{"compound": "NbO5Ta", "space_group": "#12", "system": "-2.4% uniaxial strain along [010]", "method": "r²SCAN", "longest Ta–neighbour distance in the first coordination sphere [Å]": 2.145, "average strain perpendicular to the loading direction [%]": 0.475}
{"compound": "FeTi2S2Se2", "space_group": "C2/m", "system": "at 10 GPa", "method": "GGA-PBEsol", "longest Se–neighbour distance in the first coordination sphere [Å]": 2.537, "relative change in volume ΔV/V0 [%]": -7.001}
{"compound": "MoSi4W", "space_group": "#67", "method": "LDA", "remark": "doubtful: it includes the strain energy of another functional's geometry", "formation enthalpy [eV/atom]": -0.50}
{"compound": "manganese disulphide (MnS2)", "space_group": "#166", "method": "r²SCAN+rVV10", "atomic volume [Å^3/atom]": 18.6, "lab value": "MnS2 (Pa-3): volume 18.76 Å³/atom (diffraction)"}
{"compound": "MoS4Ti", "space_group": "#187", "method": "GFN1-xTB (tight binding)", "remark": "doubtful: it relaxed to a cell whose proportions differ from the given one's by over 8%", "atomic volume [Å^3/atom]": 17.6}
{"compound": "Al2PAs", "space_group": "R3m", "method": "LDA", "formation enthalpy [eV/atom]": -0.54}
{"compound": "As2MgO8Si", "space_group": "#38", "system": "+1% uniaxial strain along [010]", "method": "GGA-PBEsol", "strain energy Es [meV/atom]": 0.770, "tension-positive uniaxial stress [GPa]": 2.571}
{"compound": "GeSi3", "space_group": "#160", "system": "+1.5% biaxial strain in the (0001) plane", "method": "GGA-PBE", "a [Å]": 3.978, "lattice parameter c [Å]": 19.08, "ρ_calc [g/cm3]": 2.988, "nearest-neighbor distance averaged over all atoms [Å]": 2.397, "min. Si–1NN distance [Å]": 2.369, "longest Si–neighbour distance in the first coordination sphere [Å]": 2.436}
{"compound": "gold (Au)", "method": "EAM (force field)", "bulk elastic modulus [GPa]": 181, "lab value": "bulk modulus 165 GPa"}
{"compound": "WMoSe4", "space_group": "P-6m2", "system": "+0.75% biaxial strain in the (0001) plane", "method": "PET-OMat-S+D3(BJ) (machine-learned potential)", "remark": "without LO-TO splitting", "highest Γ-point phonon frequency [cm^-1]": 345}
{"compound": "GeO4Sn", "space_group": "#65", "system": "-3% uniaxial strain along [010]", "method": "SevenNet-l3i5 (machine-learned potential)", "lowest zone-center optical phonon frequency (negative if imaginary) [cm^-1]": 114.3}
{"compound": "BiSbSe3", "system": "freestanding sheet, +2.25% biaxial strain in its plane", "method": "LDA", "effective mass of electrons [m_0]": 0.10}
{"compound": "alpha-quartz silicon(IV) oxide", "space_group": "#154", "system": "+0.5% biaxial strain in the (0001) plane", "method": "PET-OMAD-S+D3(BJ) (machine-learned potential)", "strain energy Es [meV/atom]": 0.155, "⟨σ∥⟩ (tension positive) [GPa]": 0.400}
{"compound": "CoMn", "space_group": "#166", "method": "revPBE", "remark": "doubtful", "net magnetic moment μ [μB per atom]": 0.55}
{"compound": "Si4Ti3V", "space_group": "#47", "method": "optB86b-vdW", "calculated electronic band gap [eV]": 0.00}
{"compound": "Al3GaO6", "space_group": "#8", "method": "LDA", "effective mass of electrons [m_0]": 0.36}
{"compound": "Sr3HfTi2O9", "space_group": "Cmmm", "system": "-1% biaxial strain in the (001) plane", "method": "GGA-PBEsol", "remark": "doubtful", "reciprocal of the direction-averaged inverse hole effective mass [m_0]": 1.204}
{"compound": "BiCr2P", "space_group": "#187", "method": "GGA-PBE", "ρ_calc [g/cm3]": 7.784, "nearest-neighbor distance averaged over all atoms [Å]": 2.549, "a [Å]": 3.452, "lattice parameter c [Å]": 7.109, "avg. NN distance at the Bi site (6 neighbors) [Å]": 2.971}
{"compound": "Cr2Fe2C", "space_group": "P4/mmm", "system": "+1% uniaxial strain along [001]", "method": "LDA", "remark": "doubtful: the average over energy may be far from the value at the Fermi level itself, and can even change the other way", "DOS near EF (about ±0.2 eV) [states/eV per atom]": 0.897}
{"compound": "w-boron nitride", "method": "GGA-PBE", "elastic stiffness c33 [GPa]": 1008, "elastic stiffness c44 [GPa]": 330.0, "Voigt-Reuss-Hill Poisson ratio ν_VRH": 0.117, "empirically estimated Vickers hardness [GPa]": 57.66, "longitudinal sound velocity vl (polycrystalline) [km/s]": 15.97, "transverse acoustic velocity vT in polycrystalline form [km/s]": 10.52, "lab value": "Knoop hardness 34 GPa (wurtzite (w-BN)), longitudinal speed of sound 16000 m/s (wurtzite, orientational average, inelastic X-ray scattering), transverse speed of sound 11450 m/s (wurtzite, orientational average, inelastic X-ray scattering); BN (cubic, F-43m): Poisson's ratio 0.12"}
{"compound": "GeN4Si2", "space_group": "#6", "system": "at 1.5 GPa", "method": "GFN1-xTB (tight binding)", "reciprocal of the direction-averaged inverse hole effective mass [m_0]": 1.974}
{"compound": "HfNiSi2", "space_group": "Pmn21", "method": "AM05", "DOS near EF (about ±0.2 eV) [states/eV per atom]": 0.276}
{"compound": "MoSnTe4", "space_group": "P2/m", "method": "optB88-vdW", "lowest zone-center optical phonon frequency (negative if imaginary) [cm^-1]": 32.89}
{"compound": "BaHf2O6Sr", "space_group": "#25", "system": "+3.6% uniaxial strain along [001]", "method": "PBE0@PBE", "calculated electronic band gap [eV]": 5.99}
{"compound": "GaB3N2P2", "space_group": "Imm2", "method": "PET-OMat-S+D3(BJ) (machine-learned potential)", "atomic volume [Å^3/atom]": 14.0}
{"compound": "GeBi2S2Te2", "system": "sheet", "method": "HSE06@PBE", "ionization energy [eV]": 5.17}
{"compound": "Sc2GaY2N5", "space_group": "I4/mmm", "system": "+0.5% uniaxial strain along [100]", "method": "PET-MAD-S 1.6 (machine-learned potential)", "atomic volume [Å^3/atom]": 12.6}
{"compound": "BaCaHfO6Zr", "space_group": "#6", "system": "+3% uniaxial strain along [100]", "method": "r²SCAN", "remark": "doubtful", "reciprocal of the direction-averaged inverse hole effective mass [m_0]": 2.040}
{"compound": "C3Hf2Pb3Sn2", "space_group": "#160", "system": "at 6 GPa", "method": "LDA", "relative change in volume ΔV/V0 [%]": -5.466}
{"compound": "β-tungsten monoboride", "method": "r²SCAN", "DOS near EF (about ±0.2 eV) [states/eV per atom]": 0.373, "average Fermi velocity [10⁵ m/s]": 7.029}
{"compound": "AgTi", "space_group": "#221", "method": "LDA", "DOS near EF (about ±0.2 eV) [states/eV per atom]": 1.504, "average Fermi velocity [10⁵ m/s]": 2.264, "spin polarisation in the vicinity of the Fermi level [%]": 1.71, "maximum local spin moment [μ_B]": 0.519}
{"compound": "21R-carborundum", "system": "+2% biaxial strain in the (0001) plane, other dimensions held", "method": "GGA-PBEsol", "nearest-neighbor distance averaged over all atoms [Å]": 1.900, "min. Si–1NN distance [Å]": 1.898, "longest Si–neighbour distance in the first coordination sphere [Å]": 1.918}